Q: What does PBEsol give for CoTa2O6 [C2/m] (-1.6% biaxial strain in the (001) plane)?
A: The distance from Ta to its farthest first-shell neighbor is 2.320 angstrom and the strain perpendicular to the (001) plane is 1.557 %.

Q: What does PBEsol give for rhombohedral CuInC₂O₆ [R3̄, rhombohedral] (remark: doubtful: the gap is so narrow that the bands may be inverted)?
A: The conduction-band effective mass is 0.73 m₀.

Q: What does PET-MAD-S 1.6 (machine-learned potential) give for monoclinic SnPSe₃ [P2₁/c, monoclinic] (uniaxial [100] strain of -3%)?
A: The atomic volume is 26 Å³/atom.
Experimentally, unstrained SnPSe3 (P21/c) has a volume of 25.25 Å³/atom (diffraction).

Q: What does SevenNet-0+D3(BJ) (machine-learned potential) give for cubic caesium lead iodide?
A: The atomic volume is 50 Å³/atom.
Experiment gives CsPbI3 (Pnma) a volume of 44.39 Å³/atom (293 K, diffraction).

Q: What does PBE give for monoclinic ordered GeS₀.₅Se₁.₅ [C2, monoclinic] (under biaxial strain of +1% in the (100) plane)?
A: The atomic volume is 29 Å³/atom.

Q: What does LDA give for tetragonal Sn₅MgO₆ [P4mm, tetragonal] ((001) in-plane biaxial strain of +2.25%, no out-of-plane cell relaxation)?
A: The conduction-band effective mass is 0.34 m₀.

Q: What does PBEsol give for orthorhombic ordered Hf₀.₅Zr₀.₅Sn₀.₅Si₀.₅O₄ [Pmmm, orthorhombic] (in the unit cell of HfSnGeSiO₈)?
A: The average nearest-neighbour interatomic distance is 1.922 angstrom and the ⟨dNN⟩ (Zr site, 6-fold coordination) is 2.046 angstrom.

Q: What does PET-MAD-S 1.6 (machine-learned potential) give for PbSi3Ge4 [P3m1]?
A: The elastic constant C44 is 29.07 GPa.

Task: estimate the PBEsol result for trigonal ordered In₀.₅Ga₀.₅N [P3m1, trigonal].
Answer: unit-cell parameter a 3.353 angstrom, c 22.02 angstrom, density 6.585 g/cm³ and average nearest-neighbour interatomic distance 2.018 angstrom

Q: What does r2SCAN give for VNbAs2Cl2 [P2/m]?
A: The average DOS within approximately ±0.4 eV of the Fermi level is 0.336 states/eV per atom and the maximum spin magnetic moment on a single atom is 1.888 Bohr magnetons.

Q: What does PBE give for orthorhombic KScHf₂O₆ [Pmm2, orthorhombic]?
A: The conduction-band effective mass is 0.83 m₀.

Task: estimate the r2SCAN result for monoclinic ordered Cd₀.₅Hg₀.₅S [Cm, monoclinic] (uniaxial [100] strain of +0.5%).
Answer: conduction-band effective mass 0.08 m₀

Task: estimate the PBEsol result for a free-standing 2D crystal of GeBi₂Se₂Te₂.
Answer: heat of formation -0.2 eV/atom

Task: estimate the PBEsol result for MoAl3 [I4/mmm] (+1.6% uniaxial strain along [110], other dimensions held).
Answer: average DOS within approximately ±0.2 eV of the Fermi level 0.794 states/eV per atom, Fermi velocity averaged over the Fermi surface 2.927 10⁵ m/s, strain energy 3.610 meV per atom and σ (uniaxial, tension positive) 4.763 GPa

Q: What does r2SCAN give for Au3In [Pm-3m]?
A: The atomic volume is 18 Å³/atom.
In experiments on Au3In (Pmmn), the volume is 17.98 Å³/atom (diffraction).

Q: What does Tersoff (force field) give for 2H-carborundum [P6₃mc, hexagonal] (under biaxial strain of +1% in the (0001) plane)?
A: The atomic volume is 11 Å³/atom.
Experiment gives unstrained SiC (P63mc) a volume of 10.34 Å³/atom (diffraction).